formula	symmetry	system	functional	V/N [Å³ per atom]	observed
rhombohedral intermetallic Hf$_{3}$W$_{3}$Ga$_{2}$	R32, rhombohedral	-	DFT (PBE)	17.9	-
vacancy-ordered double perovskite Rb2SnCl6	Fm-3m	-	DFT (PBE)	31.5	volume = 28.94 Å³/atom (diffraction)
KNaNiF4	I4mm	+2% uniaxial strain along [110]	DFT (PBEsol)	13.9	-
orthorhombic intermetallic Ag$_{3}$Al$_{5}$	Amm2, orthorhombic	uniaxially strained by +2.25% along [001]	EAM (force field)	16.8	-
monoclinic zirconium hafnium oxide ZrHfO$_{4}$	P2$_{1}$, monoclinic	-	DFT-LDA	11.2	-
tetragonal tungsten oxide WO$_{3}$	P4/nmm, tetragonal	-	LAK	14.2	volume = 13.83 Å³/atom (diffraction)
TaNbCo6	P4/mmm	-	SevenNet-0 (machine-learned potential)	12.1	-
tetragonal intermetallic RbLiAu$_{2}$	P4/mmm, tetragonal	at 4 GPa	BLYP	22.6	-
monoclinic intermetallic Ni$_{2}$Cu$_{3}$	C2/m, monoclinic	uniaxially strained by -1% along [100]	DFT (r2SCAN)	10.9	-
orthorhombic hafnium cobalt nickel silicide Hf$_{3}$CoNiSi$_{3}$	Amm2, orthorhombic	+1.6% (001) biaxial strain	DFT (PBE)	15.5	-
hexagonal molybdenum tungsten sulfide Mo$_{3}$WS$_{8}$	P$\bar{6}$m2, hexagonal	-	rev-vdW-DF2	17.9	-
willemite-II Si$_{3}$N$_{4}$	I$\bar{4}$3d, cubic	-0.5% (111) biaxial strain	GFN1-xTB (tight binding)	10.4	unstrained Si3N4 (P63/m): volume = 10.39 Å³/atom (200 K, diffraction)
tetragonal Ba$_{6}$GeSnO$_{2}$	P4/mmm, tetragonal	-	SevenNet-0 (machine-learned potential)	33.2	-
AuBi3	Fm-3m	-	DFT-LDA	26.1	-
orthorhombic cobalt hafnium oxide Co$_{2}$HfO$_{5}$	Cmcm, orthorhombic	-	PBE+U	12.2	-
IrCuAl6	P-6m2	-	PET-OMat-S (machine-learned potential)	15.7	-
orthorhombic lithium silver antimonide Li$_{2}$AgSb	Cmcm, orthorhombic	+2.4% (001) biaxial strain	WC	20.8	unstrained Li2AgSb (F-43m): volume = 17.83 Å³/atom (diffraction)
orthorhombic titanium vanadium silicide Ti$_{5}$V$_{3}$Si$_{8}$	Cmmm, orthorhombic	-	DFT (PBEsol)	13.6	-
trigonal TaSi$_{3}$C$_{4}$	P3m1, trigonal	uniaxially strained by +3% along [11$\bar{2}$0]	PET-MAD-S 1.6 (machine-learned potential)	11.5	-
orthorhombic Al$_{8}$P$_{7}$As	Pmm2, orthorhombic	uniaxially strained by -1% along [010]	MACE-MPA-0 (machine-learned potential)	20.9	-
rhombohedral Zr$_{3}$V$_{2}$CN$_{4}$	R$\bar{3}$m, rhombohedral	-	PET-OMat-S (machine-learned potential)	10.9	-
GeS	R3m	-	DFT-LDA	18.9	GeS (Pnma): volume = 20.48 Å³/atom (diffraction)
monoclinic gold copper germanide AuCu$_{3}$Ge$_{4}$	P2/m, monoclinic	uniaxially strained by +1.5% along [100]	DFT (PBEsol)	16.2	-
monoclinic TaPtAs$_{2}$I$_{2}$	Pm, monoclinic	-	DFT-LDA	24.4	-